Calculations on Mg2SeS3 (P21) with evGW0 from r2SCAN yield an Eg^dir (evGW₀) of 4.28 eV. With evGW0 from r2SCAN, we obtain for AlSi2C2N (#156) an Eg^dir (evGW₀) of 5.02 eV. With evGW0 from r2SCAN, we obtain for pyrochlore Y2Ge2O7 an Eg^dir (evGW₀) of 6.25 eV. With evGW0 from r2SCAN, we obtain for hexagonal Al4SiC4 an Eg^dir (evGW₀) of 3.01 eV. Measurements on it find a smallest direct gap of 3.2 eV (hexagonal wurtzite-type Al4SiC4, phase modulated spectroscopic ellipsometry). Calculations on cubic spinel Zn2GeO4 (Fd-3m) with evGW0 from r2SCAN yield an Eg^dir (evGW₀) of 4.36 eV. In experiments on Zn2GeO4 (willemite, R-3), the band gap is 4.6 eV. With evGW0 from r2SCAN, we obtain for RuMg4Br4Cl6 (#12) an Eg^dir (evGW₀) of 3.83 eV. Calculations on tetragonal TaO5P with evGW0 from r2SCAN yield an Eg^dir (evGW₀) of 7.19 eV. With evGW0 from r2SCAN, we obtain for ordered CaSe0.5S0.5 (#187) an Eg^dir (evGW₀) of 5.05 eV.